DFT results

With WC, we obtain for Ge5Si4C in Imm2 (+0.5% biaxial strain in the (001) plane) a DOS within ~0.2 eV of E_F of 0.095 states/eV per atom.
With r²SCAN, we obtain for Au2CuGa in No. 225 an average volume per atom of 15.4 A^3/atom.
With DFT-LDA, we obtain for C10H8BrP3O2 in No. 11 (remark: doubtful: it includes the strain energy of another functional's geometry) a formation energy from the elements of -0.14 eV per atom.
With PET-OMAD-S (machine-learned potential), we obtain for Ga2In4P5As in P3m1 a formation energy from the elements of -0.23 eV per atom.
With r²SCAN, we obtain for TiMoTaC3 in No. 156 (uniaxial strain ∥ [0001]: -1%) a unit cell dimension a of 3.113 Å, a unit cell dimension c of 7.517 Å, a density ρ of 9.495 g/cm3, a nearest-neighbor distance averaged over all atoms of 2.183 Å, a shortest Mo nearest-neighbour distance of 2.184 Å and a maximum distance from Mo to its first-shell neighbors of 2.198 Å.
With GGA-PBEsol, we obtain for MnNi2 in No. 11 a DOS within ~0.4 eV of E_F of 1.282 states/eV per atom, a shear modulus (VRH average) of 86.76 GPa, an E_Hill of 226.1 GPa, a max. atomic spin moment m_s of 2.735 μB, a ν_VRH of 0.303 and a polycrystalline longitudinal sound velocity of 5.886 km/s.
With r²SCAN, we obtain for InB3N3P in No. 38 a density ρ of 3.154 g/cm3, a nearest-neighbor distance averaged over all atoms of 1.567 Å, a unit cell dimension a of 2.587 Å, a unit-cell edge length b of 7.717 Å, a unit cell dimension c of 11.61 Å and an average distance from the In site to its 2 nearest neighbors of 2.244 Å.
With GGA-PBEsol, we obtain for RuPdGe2Si2 in No. 166 a DOS within ~0.2 eV of E_F of 0.418 states/eV per atom.
Calculations on NiAgAl4 in No. 156 with r²SCAN (remark: doubtful) yield a DOS within ~0.2 eV of E_F of 0.290 states/eV per atom.
Calculations on TiTaCo3Ag in No. 160 with HSE (remark: doubtful: it includes the strain energy of another functional's geometry) yield a formation energy from the elements of 0.05 eV per atom.
Calculations on SnGeSe2 in No. 6 with rev-vdW-DF2 (remark: doubtful) yield an average electron effective mass of 0.24 m₀.
Calculations on BaFeSbO6 in P312 (spins alternating (10-11) planes) with GGA-PBEsol yield a max. atomic spin moment m_s of 2.244 μB and a total energy with respect to the ferromagnetically initialised solution of -15.50 meV per Fe atom.
Calculations on Sn3C4Si3 in No. 44 with PET-OMAD-S (machine-learned potential) yield a lowest zone-centre optic mode frequency (negative when imaginary) of -25.31 cm^-1.
With PET-OMat-S (machine-learned potential), we obtain for B3P2As in Pmm2 (at 4 GPa) an average volume per atom of 12.1 A^3/atom.
Calculations on C6H18B3Cl6N3Ge3 in No. 161 (keeping the C6H18B3Cl6N3Si3 lattice) with r²SCAN+D3(BJ) yield a shear modulus (VRH average) of 6.55 GPa, an E_Hill of 16.77 GPa, a C11 of 24.40 GPa, a C12 of 9.04 GPa and a C13 of 7.20 GPa.
With GGA-PBEsol, we obtain for Ag5Ge in No. 155 a bulk modulus B of 113 GPa.
With DFT-LDA, we obtain for RuNi2Al3 in No. 164 (ε_biax = +1.5% in the (11-20) plane, all other strains zero) a DOS within ~0.2 eV of E_F of 0.521 states/eV per atom.
With r²SCAN, we obtain for a sheet of MoReSe4 (+0.5% uniaxial strain along a shortest lattice vector) a DOS within ~0.2 eV of E_F of 0.524 states/eV per atom, a strain-induced change in total energy of 0.168 meV/atom and a σ_2D (uniaxial, tensile positive) of 0.318 N/m.
With r²SCAN, we obtain for Cu2Ni in P-3m1 a DOS within ~0.2 eV of E_F of 0.564 states/eV per atom and an average band velocity magnitude at E_F of 5.012 10⁵ m/s.
Calculations on V5Rh6Ni in No. 71 (-3% uniaxial deformation along [100], cell otherwise fixed) with GGA-PBEsol yield a DOS within ~0.4 eV of E_F of 0.967 states/eV per atom, a strain-induced change in total energy of 13.28 meV/atom and a uniaxial stress (+ tensile, − compressive) of -11.25 GPa.
With GGA-PBEsol, we obtain for Ti3Al7 in C2/m (-3.6% biaxial strain in the (001) plane) an average volume per atom of 14.8 A^3/atom.
With vdW-DF2, we obtain for Mg2Ta2O7 in Fd-3m a bulk modulus B of 133 GPa.
With LAK, we obtain for Ca2ZrO4 in No. 139 (remark: doubtful) an average electron effective mass of 0.57 m₀.
Calculations on Hf2PdSb3 in No. 115 with GGA-PBEsol yield a DOS within ~0.2 eV of E_F of 0.527 states/eV per atom, a shear modulus (VRH average) of 40.82 GPa, an E_Hill of 109.6 GPa, a C11 of 153.7 GPa, a C12 of 111.1 GPa and a C13 of 83.01 GPa.
With r²SCAN, we obtain for double perovskite Sr2NiWO6 in No. 87 (uniaxial strain ∥ [001]: +2%) a unit cell dimension a of 5.519 Å, a unit cell dimension c of 8.119 Å, a density ρ of 6.900 g/cm3, a nearest-neighbor distance averaged over all atoms of 2.075 Å, a shortest O nearest-neighbour distance of 1.919 Å and a maximum distance from O to its first-shell neighbors of 2.116 Å. As measured, Sr2NiWO6 (tetragonal double perovskite, I4/m) has a density of 6.97 g/cm³ (powder, nanostructure, 292 K, X-ray density, nanocrystalline, 49 nm crystallites, XRD Rietveld refinement). As measured, unstrained Sr2NiWO6 (I4/m) has a = 5.564, c = 7.902 Å (292 K, powder XRD).
With HSE06+BSE, we obtain for NbVO5 in P4/nmm (on the lattice of NbPO5) a binding energy of the lowest zero-momentum exciton of 0.515 eV and a refractive index n at 589 nm with electron-hole interaction of 2.384.
Calculations on Co2O3 in No. 206 with GGA-PBEsol yield a shear modulus (VRH average) of 122.5 GPa, an E_Hill of 317.6 GPa, a C11 of 407.2 GPa, a C12 of 186.2 GPa and a C44 of 131.2 GPa.
Calculations on CaCePd2As2 in No. 51 with BEEF-vdW yield a magnetic moment per atom of 0.09 μ_B/atom.
With GGA-PBEsol, we obtain for CaFeSn2 in Cmcm a DOS within ~0.2 eV of E_F of 0.714 states/eV per atom and a max. atomic spin moment m_s of 1.623 μB.
Calculations on Ni3InSnS2 in No. 166 ((0001) biaxial strain, ε = +1.5%) with r²SCAN+SOC yield an average volume per atom of 16.3 A^3/atom.
With HSE06@PBE, we obtain for TlInB2O6 in No. 148 a calculated lowest direct bandgap of 3.785 eV.
Calculations on TaWRh4Ni2 in No. 38 with GGA-PBEsol yield a calculated electronic band gap of 0.00 eV.